Simulation summary

orthorhombic TiCrO4 [Pmn21] was studied in DFT-r2SCAN, where its net spin moment equals 0.33 μB/atom.

orthorhombic ZrSi3O8 [Cmmm] was studied in DFT-PBEsol, where its mass density equals 4.646 g/cm^3, its mean distance to the closest neighbouring atom equals 1.813 Å, its lattice constant a equals 6.023 Å, its lattice constant b equals 6.300 Å, its cell length c equals 5.718 Å and its average distance from the Zr site to its 6 nearest neighbors equals 2.035 Å.

orthorhombic Ag2Ta2P3Cl3 [Amm2] was studied in MACE-MPA-0 (machine-learned potential), where its polycrystalline shear modulus in the Voigt-Reuss-Hill approximation equals 25.24 GPa and its E_Hill equals 66.26 GPa.

monoclinic GaSe [C2/m] was studied in r2SCAN+D3(BJ), where its average distance from the Ga site to its 4 nearest neighbors equals 2.468 Å.

rhombohedral Sn3Ge4Si3 [R3m] (+3.6% shear strain between [1-100] and [0001]) was studied in GFN1-xTB (tight binding), where its E_strained − E_unstrained equals 2.248 meV/atom and its shear stress component equals 0.769 GPa.

rhombohedral Hf3Ge3N8 [R-3m] was studied in DFT-PBEsol, where its atomic volume equals 11.6 Å^3/atom.

rhombohedral Ru2O3 [R-3c] was studied in DFT (LDA), where its electronic density of states near the Fermi level (within about 0.2 eV) equals 0.668 states/eV per atom.

Within DFT-r2SCAN, hexagonal HfTi3 [P-6m2] is found to have an electronic density of states near the Fermi level (within about 0.2 eV) of 0.864 states/eV per atom and an average band velocity magnitude at EF of 3.011 10⁵ m/s.

Within DFT-PBEsol, CO2 [Ima2] (+2% biaxial strain in the (010) plane) is found to have a maximum first-shell bond length around carbon of 1.416 Å and a strain along the (010) plane normal of -2.483 %.

Within HSEsol, marcasite-type FeSe2 [Pnnm] is found to have a computed smallest valence-to-conduction band gap at the same k-point of 2.050 eV.

A sheet of Sb2Te3 (+3% biaxial strain in its plane) was studied in DFT-PBE, where its mean distance to the closest neighbouring atom equals 3.078 Å, its thickness d from the bottommost to the topmost atom equals 7.190 Å, its shortest bond length from Sb to its first coordination sphere equals 3.044 Å and its maximum first-shell bond length around antimony equals 3.213 Å.

Within GFN1-xTB (tight binding), GaN is found to have an atomic volume of 13.0 Å^3/atom. Measurements on GaN (P63mc) find a volume of 11.52 Å³/atom (diffraction).